Calculated properties

Formula & Space group & Case & Method & Result & experiment \\
\hline
CdO & Fm$\bar{3}$m & - & DFT (PBEsol) & mean atomic volume 13.0 Å³ per atom & volume = 12.94 Å³/atom (diffraction) \\
CaGa$_4$O$_7$ & C2/c & +1% strain applied along the [010] axis & DFT (PBEsol) & mean atomic volume 13.6 Å³ per atom & unstrained CaGa4O7 (C2/c): volume = 13.36 Å³/atom (diffraction) \\
Tl2CdSiS4 & I-42m & on the lattice of Tl2CdGeS4 & DFT (PBEsol) & C13 16.86 GPa; C33 93.79 GPa; C44 8.06 GPa; Poisson's ratio from the Hill-averaged bulk and shear moduli 0.336; longitudinal acoustic velocity (polycrystalline average) 2.871 km s⁻¹; isotropic aggregate V$_S$ 1.428 km s⁻¹ & - \\
In$_2$Al$_2$SeS$_3$ & C2/m & ordered C2/m structure with 40% unlike-atom pairs & r2SCAN meta-GGA & D$_{calc}$ 3.575 g/cm3; mean distance to the closest neighbouring atom 2.393 Å; lattice parameter along the a axis 10.77 Å; length of lattice vector b 5.816 Å; c lattice constant 13.64 Å; conventional unit cell angle β 93.92 ° & - \\
MgWN$_2$ & P6$_3$/mmc & (0001) in-plane biaxial strain of +1% & HSE06 hybrid DFT & theoretical E$_{gap}$ 1.34 eV & - \\
IrTeBr & P3m1 & - & r²SCAN+rVV10 & electron band mass 1.04 mₑ & - \\
MnAl$_2$Ge & Cmcm & opposite spins on successive (001) layers & DFT (PBEsol) & net magnetization 0.00 Bohr magnetons per atom & - \\
Sn$_2$BAs & Cmcm & - & r²SCAN+SOC & mean atomic volume 20.6 Å³ per atom & - \\
Sr2CdGeN & P21/m & - & DFT (PBEsol) & electronic DOS in a window of about ±0.2 eV centered on the Fermi energy 0.452 states/eV per atom; G$_{VRH}$ 25.71 GPa; VRH Young's modulus 65.50 GPa; Poisson's ratio from the Hill-averaged bulk and shear moduli 0.274; longitudinal acoustic velocity (polycrystalline average) 4.011 km s⁻¹; isotropic aggregate V$_S$ 2.239 km s⁻¹ & - \\
La$_4$SnSbTe$_2$ & P2/m & fixed La$_4$SnAsTe$_2$ cell & DFT (PBEsol) & Θ$_D$ (elastic) 226.4 K & - \\
In3Al2P2Sb3 & R3m & +2.4% uniaxial strain along [1-100] & r2SCAN meta-GGA & mean lateral strain ε$_{lat}$ -0.587 % & - \\
Xe & P63/mmc & at 6 GPa & SG4 & harmonic average of the effective mass of holes over crystal directions 0.821 mₑ & - \\